Calculated properties

| crystal | symmetry | case | theory | mean atomic volume [Å³/atom] | lab value |
|---|---|---|---|---|---|
| Ti3Si | Cmcm | - | DFT (r2SCAN) | 15.4 | - |
| CoRu2Sb | Fm-3m | +2% biaxial strain in the (111) plane | DFT-PBEsol | 14.5 | - |
| Pd7Ge | Fm-3m | - | DFT (r2SCAN) | 14.9 | - |
| InS | I4/mmm | - | TM | 21.8 | InS (Pnnm): volume = 23.29 Å³/atom (diffraction) |
| W2Re3S6Se4 | Cm | at 8 GPa | rev-vdW-DF2 | 16.9 | - |
| Y6Al2CN | P4/mmm | - | DFT (r2SCAN) | 22.5 | - |
| Sc3NiZn2 | P-3m1 | at 12 GPa | PET-MAD-S 1.6 (machine-learned potential) | 15.5 | - |
| NbPtNi2Al4 | R3m | - | DFT-PBEsol | 13.7 | - |
| Pt2Ni | C2/m | - | SevenNet-0 (machine-learned potential) | 14.2 | - |
| ordered Ta0.5Nb0.5Co2 | P63mc | spins alternating (11-20) planes | DFT-PBEsol | 12.2 | - |
| RuCu3Ga5 | I-4m2 | - | DFT-PBEsol | 15.4 | - |
| LaSc3O6 | Imm2 | +1% biaxial strain in the (010) plane | SevenNet-0+D3(BJ) (machine-learned potential) | 12.6 | - |
| C10H6Al2F4N4 | C2/m | - | r²SCAN+D3(BJ) | 11.6 | - |
| B5N2Sb3 | Cm | - | DFT-PBEsol | 12.7 | - |
| Pd3NiSn2Sb6 | R-3 | +0.5% biaxial strain in the (10-10) plane | DFT (r2SCAN) | 22.7 | - |
| NaFeP | P4/nmm | at 1.5 GPa | OFR2 | 15.1 | - |
| Ba6SnO8 | Fm-3m | - | rigid-ion Morse (force field) | 20.9 | - |
| Fe3Si4 | C2/m | no spin | DFT-PBEsol | 12.4 | - |
| RhAgNiAl5 | P3m1 | at 4 GPa | DFT-PBEsol | 14.6 | - |
| LaPdCuZn | R3m | - | DFT-PBEsol | 19.4 | - |
| Sc2CrCo3 | R-3m | - | SevenNet-l3i5 (machine-learned potential) | 13.6 | - |
| Sc6Zn5Si | Cmmm | - | N12 | 17.8 | - |
| FeAg3F7 | Cmmm | - | DFT-PBEsol | 14.0 | - |
| Y3Sc3C2 | C2/m | C2/m order with 61% unlike pairs | DFT (r2SCAN) | 22.7 | - |
| AgBi2F8 | C2/m | - | DFT-PBEsol | 13.5 | - |
| CIN | R3m | at 4 GPa | HSE06+D3 | 20.7 | - |
| orthorhombic MnAl6 | - | -0.8% uniaxial strain along [010] | hybrid DFT (HSE06) | 14.9 | - |
| TiRu4NiAl2 | R-3m | - | r²SCAN+rVV10 | 13.1 | - |
| TaNiPt | C2/m | at 6 GPa | DFT (r2SCAN) | 14.4 | - |
| MgIrF6 | R-3 | - | DFT-PBEsol | 12.9 | - |
| MoVS3Se | Pm | - | rVV10 | 18.7 | - |
| NbIr | Pnma | - | hybrid DFT (HSE06) | 15.9 | NbIr (P4/mmm): volume = 15.68 Å³/atom (diffraction) |